Simulation summary

| Compound | Symmetry | System | Method | Result | experiment |
|---|---|---|---|---|---|
| Ca₄RuN₄ | P1̄ | - | DFT-r2SCAN | volumetric mass density 3.858 g/cc; ⟨d_NN⟩ 2.132 angstrom; unit cell dimension a 6.021 angstrom; cell length b 6.036 angstrom; lattice parameter c 8.573 angstrom; mean distance between the ruthenium site and the 4 closest atoms 1.966 angstrom | - |
| Ta₂TiGeSi₅ | C2 | - | DFT-r2SCAN | volumetric mass density 7.911 g/cc; ⟨d_NN⟩ 2.574 angstrom; unit cell dimension a 4.772 angstrom; cell length b 8.304 angstrom; lattice parameter c 6.598 angstrom; β angle of the conventional unit cell 90.06 ° | - |
| Cs2Li3H5 | C2/m | - | DFT-r2SCAN | volumetric mass density 2.816 g/cc; ⟨d_NN⟩ 2.144 angstrom; unit cell dimension a 13.06 angstrom; cell length b 3.649 angstrom; lattice parameter c 7.843 angstrom; β angle of the conventional unit cell 113.0 ° | - |
| Mg₄SnS₄Te | R3m | - | DFT-r2SCAN | volumetric mass density 3.807 g/cc; ⟨d_NN⟩ 2.679 angstrom; unit cell dimension a 3.841 angstrom; mean distance between the magnesium site and the 6 closest atoms 2.686 angstrom | - |
| PbRe2O6 | P-31m | - | DFT-r2SCAN | volumetric mass density 8.825 g/cc; ⟨d_NN⟩ 2.031 angstrom; unit cell dimension a 5.322 angstrom; lattice parameter c 5.183 angstrom; mean distance between the rhenium site and the 6 closest atoms 1.964 angstrom | - |
| AgZn₂AlS₄ | I4̄2m | - | DFT-r2SCAN | volumetric mass density 4.012 g/cc; ⟨d_NN⟩ 2.314 angstrom; unit cell dimension a 5.538 angstrom; lattice parameter c 10.63 angstrom; mean distance between the silver site and the 4 closest atoms 2.525 angstrom | - |
| HgAl₄As₄S | R3m | - | DFT-r2SCAN | volumetric mass density 4.551 g/cc; ⟨d_NN⟩ 2.426 angstrom; unit cell dimension a 4.033 angstrom; lattice parameter c 49.75 angstrom; mean distance between the aluminum site and the 4 closest atoms 2.449 angstrom | - |
| SrMgIn₂ | Fm3̄m | - | DFT-r2SCAN | volumetric mass density 5.145 g/cc; ⟨d_NN⟩ 3.296 angstrom; unit cell dimension a 7.611 angstrom; mean distance between the strontium site and the 8 closest atoms 3.296 angstrom | - |
| MoZnAl₂ | I4̄m2 | - | DFT-r2SCAN | volumetric mass density 6.171 g/cc; ⟨d_NN⟩ 2.609 angstrom; unit cell dimension a 3.690 angstrom; lattice parameter c 8.512 angstrom; mean distance between the molybdenum site and the 12 closest atoms 2.747 angstrom | - |
| EuAg₄Sb₂ | R3̄m | - | DFT-PBEsol | volumetric mass density 9.133 g/cc; ⟨d_NN⟩ 2.848 angstrom; unit cell dimension a 4.651 angstrom; lattice parameter c 24.08 angstrom; mean distance between the europium site and the 14 closest atoms 3.430 angstrom | a = 4.719, c = 24.661 Å (trigonal CaCu4P2-type, single crystal, 300 K, hexagonal setting, powder XRD) |
| Sr₂PtAu | Amm2 | - | DFT-r2SCAN | volumetric mass density 8.476 g/cc; ⟨d_NN⟩ 3.035 angstrom; unit cell dimension a 4.571 angstrom; cell length b 4.267 angstrom; lattice parameter c 11.40 angstrom; mean distance between the strontium site and the 7 closest atoms 3.227 angstrom | - |
| Ag₂GeSe₂Te | Cmc2₁ | - | DFT-r2SCAN | volumetric mass density 5.747 g/cc; ⟨d_NN⟩ 2.490 angstrom; unit cell dimension a 12.51 angstrom; cell length b 7.474 angstrom; lattice parameter c 7.093 angstrom; mean distance between the germanium site and the 4 closest atoms 2.504 angstrom | - |
| TiRuWN₃ | P6̄ | - | DFT-r2SCAN | volumetric mass density 10.53 g/cc; ⟨d_NN⟩ 2.135 angstrom; unit cell dimension a 4.948 angstrom; lattice parameter c 2.787 angstrom; mean distance between the ruthenium site and the 6 closest atoms 2.252 angstrom | - |
| InAl₂P₂N | Imm2 | - | DFT-r2SCAN | volumetric mass density 3.710 g/cc; ⟨d_NN⟩ 2.098 angstrom; unit cell dimension a 3.769 angstrom; cell length b 11.06 angstrom; lattice parameter c 5.256 angstrom; mean distance between the nitrogen site and the 4 closest atoms 2.068 angstrom | - |
| ordered Ag₂Te₀.₂₅Se₀.₇₅ | P1 | - | DFT-r2SCAN | volumetric mass density 8.118 g/cc; ⟨d_NN⟩ 2.683 angstrom; unit cell dimension a 4.484 angstrom; cell length b 7.126 angstrom; lattice parameter c 7.859 angstrom; mean separation ⟨d⟩ between tellurium and its 6 closest neighbors 2.851 angstrom | - |
| LaZrB4 | P6/mmm | - | DFT-r2SCAN | volumetric mass density 6.324 g/cc; ⟨d_NN⟩ 2.152 angstrom; unit cell dimension a 3.222 angstrom; lattice parameter c 7.985 angstrom; mean distance between the lanthanum site and the 12 closest atoms 2.929 angstrom | - |
| PtIn₄ | Pm3̄m | - | DFT-r2SCAN | volumetric mass density 7.806 g/cc; ⟨d_NN⟩ 2.806 angstrom; unit cell dimension a 5.183 angstrom; mean distance between the platinum site and the 6 closest atoms 2.591 angstrom | - |
| In2AlGaB2N6 | P1 | - | DFT-r2SCAN | volumetric mass density 5.360 g/cc; ⟨d_NN⟩ 1.633 angstrom; unit cell dimension a 5.238 angstrom; cell length b 5.302 angstrom; lattice parameter c 5.564 angstrom; mean distance between the N site and its first-shell neighbors 1.821 angstrom | - |
| Pb₃STeSe | Cmcm | - | DFT-HSE06 | volumetric mass density 7.847 g/cc; ⟨d_NN⟩ 3.007 angstrom; unit cell dimension a 6.255 angstrom; cell length b 18.63 angstrom; lattice parameter c 6.249 angstrom; mean separation ⟨d⟩ between selenium and its 6 closest neighbors 3.112 angstrom | - |
| HfAuCuIn | F4̄3m | - | DFT-r2SCAN | volumetric mass density 12.99 g/cc; ⟨d_NN⟩ 2.844 angstrom; unit cell dimension a 6.567 angstrom; mean distance between the gold site and the 8 closest atoms 2.844 angstrom | - |
| W₂Co₆Al₃Cu | I4mm | - | DFT-PBEsol | volumetric mass density 10.30 g/cc; ⟨d_NN⟩ 2.451 angstrom; unit cell dimension a 3.845 angstrom; lattice parameter c 18.89 angstrom; mean separation ⟨d⟩ between aluminum and its 8 closest neighbors 2.433 angstrom; mean separation ⟨d⟩ between copper and its 8 closest neighbors 2.449 angstrom | - |
| MoCu₂ | Fd3̄m | - | DFT-r2SCAN | volumetric mass density 9.777 g/cc; ⟨d_NN⟩ 2.511 angstrom; unit cell dimension a 6.717 angstrom; mean distance between the copper site and the 6 closest atoms 2.375 angstrom | - |
| ordered In₀.₂₅Ga₀.₂₅Al₀.₅P | P3m1 | - | DFT-r2SCAN | volumetric mass density 3.464 g/cc; ⟨d_NN⟩ 2.390 angstrom; unit cell dimension a 3.931 angstrom; lattice parameter c 12.98 angstrom; mean distance between the phosphorus site and the 4 closest atoms 2.418 angstrom | - |
| Sc₂Al₂AsS₃ | Imm2 | - | DFT-r2SCAN | volumetric mass density 3.575 g/cc; ⟨d_NN⟩ 2.567 angstrom; unit cell dimension a 5.181 angstrom; cell length b 5.323 angstrom; lattice parameter c 10.61 angstrom; mean separation ⟨d⟩ between scandium and its 6 closest neighbors 2.649 angstrom | - |
| ordered In₀.₅Ga₀.₅Se | R3m | - | DFT-PBEsol | volumetric mass density 6.385 g/cc; ⟨d_NN⟩ 2.741 angstrom; unit cell dimension a 3.818 angstrom; lattice parameter c 21.16 angstrom; mean distance between the gallium site and the 6 closest atoms 2.664 angstrom | - |
| Cd₃Mg₃S₅Te | P3m1 | - | DFT-r2SCAN | volumetric mass density 3.792 g/cc; ⟨d_NN⟩ 2.510 angstrom; unit cell dimension a 4.162 angstrom; lattice parameter c 20.38 angstrom; mean distance between the magnesium site and the 4 closest atoms 2.490 angstrom | - |
| La₃NOSeS | Cm | - | DFT-r2SCAN | volumetric mass density 5.577 g/cc; ⟨d_NN⟩ 2.519 angstrom; unit cell dimension a 16.04 angstrom; cell length b 4.130 angstrom; lattice parameter c 10.09 angstrom; β angle of the conventional unit cell 96.21 ° | - |
| InB₄Sb₅ | Imm2 | - | DFT-r2SCAN | volumetric mass density 6.124 g/cc; ⟨d_NN⟩ 2.340 angstrom; unit cell dimension a 3.832 angstrom; cell length b 19.64 angstrom; lattice parameter c 5.525 angstrom; mean distance between the boron site and the 4 closest atoms 2.314 angstrom | - |
| Al₅P₃BiSb | R3m | - | DFT-r2SCAN | volumetric mass density 3.824 g/cc; ⟨d_NN⟩ 2.455 angstrom; unit cell dimension a 4.083 angstrom; lattice parameter c 50.42 angstrom; mean distance between the bismuth site and the 4 closest atoms 2.650 angstrom | - |
| Zn2AsN3 | Cmc21 | - | DFT-r2SCAN | volumetric mass density 5.969 g/cc; ⟨d_NN⟩ 1.858 angstrom; unit cell dimension a 9.595 angstrom; cell length b 5.575 angstrom; lattice parameter c 5.154 angstrom; mean separation ⟨d⟩ between arsenic and its 4 closest neighbors 1.810 angstrom | - |
| PoTe₃Se₈ | C2 | - | r²SCAN+D3(BJ) | volumetric mass density 5.835 g/cc; ⟨d_NN⟩ 2.495 angstrom; unit cell dimension a 10.72 angstrom; cell length b 8.394 angstrom; lattice parameter c 7.742 angstrom; β angle of the conventional unit cell 91.66 ° | - |
| TiNi₂ | Fd3̄m | -0.8% strain applied along the [001] axis | DFT-r2SCAN | volumetric mass density 7.501 g/cc; ⟨d_NN⟩ 2.475 angstrom; shortest Ni–neighbor distance in the first coordination shell 2.343 angstrom; maximum first-shell bond length around nickel 2.356 angstrom; average strain perpendicular to the loading direction 0.257 % | - |